Calculated properties

Task: estimate the PET-OMAD-S (machine-learned potential) result for HfPdRuCu (space group P4/mmm) (superlattice with 1/1 periodicity).
Answer: atomic volume 14.6 Å^3/atom

Q: What does DFT (PBEsol) give for Y2GaSn2 (space group Immm)?
A: The atomic volume is 24.7 Å^3/atom.

Q: What does DFT (r2SCAN) give for LuBiO₄ (space group C2/c)?
A: The atomic volume is 12.7 Å^3/atom.

Q: What does MACE-MPA-0 (machine-learned potential) give for TaTi (space group Pmmm) (1 + 1 superlattice)?
A: The atomic volume is 17.7 Å^3/atom.

Q: What does DFT (r2SCAN) give for Zr2Mn2GaGeC2 (space group P3m1) (2 + 2 superlattice) (remark: doubtful)?
A: The atomic volume is 14.5 Å^3/atom.

Task: estimate the DFT (PBEsol) result for ZnCdSe₂ (space group P3m1) (superlattice with 3/3 periodicity).
Answer: atomic volume 25.2 Å^3/atom

Task: estimate the rev-vdW-DF2 result for ZrSnPt2S2Se6 (space group Pm) (1 + 1 superlattice).
Answer: atomic volume 22.9 Å^3/atom

Task: estimate the PET-MAD-S 1.6+D3(BJ) (machine-learned potential) result for KBrF (space group I4/mmm).
Answer: atomic volume 23.4 Å^3/atom

Q: What does EAM (force field) give for Pt₄CoNi (space group P4/nmm)?
A: The atomic volume is 13.5 Å^3/atom.

Q: What does PET-OMat-S (machine-learned potential) give for Ni4AlGaSi2Ge4 (space group P1) (1 + 1 superlattice)?
A: The atomic volume is 14.3 Å^3/atom.

Q: What does PET-OMat-S (machine-learned potential) give for hexagonal CsCdBr₃?
A: The atomic volume is 37.6 Å^3/atom.
In experiments on CsCdBr3 (P63mc), the volume is 34.87 Å³/atom (293 K, diffraction).

Q: What does PET-OMat-S (machine-learned potential) give for Nb2C (space group P-3m1)?
A: The atomic volume is 14.3 Å^3/atom.